Calculated properties

DFT-PBEsol predicts that InPdCoHf (space group No. 216) has a cell length a of 6.343 angstrom, a density of 11.94 g cm⁻³ and a mean nearest-neighbor separation of 2.747 angstrom.
DFT-r2SCAN predicts that Pt2Al (space group Pmma) (+3% biaxial strain in the (001) plane) has a cell length a of 16.86 angstrom, a b-axis length of 4.041 angstrom, a lattice constant c of 5.342 angstrom, a density of 15.22 g cm⁻³, a mean nearest-neighbor separation of 2.604 angstrom and a minimum first-shell coordination distance d_min of Al of 2.556 angstrom. Measurements on Pt2Al (Pmma) find a = 16.297, b = 3.921, c = 5.439 Å (on the paper's own axes).
DFT-r2SCAN predicts that In5Au6 (space group No. 12) has a cell length a of 28.80 angstrom, a b-axis length of 4.458 angstrom, a lattice constant c of 3.643 angstrom, a density of 12.52 g cm⁻³, a mean nearest-neighbor separation of 2.761 angstrom and a lattice parameter β (conventional cell) of 95.49 °.
r2SCAN+rVV10 predicts that Si9C7 (space group No. 156) (4 GPa) has a cell length a of 2.804 angstrom, a lattice constant c of 25.43 angstrom, a density of 3.230 g cm⁻³, a mean nearest-neighbor separation of 1.869 angstrom, a minimum first-shell coordination distance d_min of C of 1.534 angstrom and a maximum distance from C to its first-shell neighbors of 1.901 angstrom.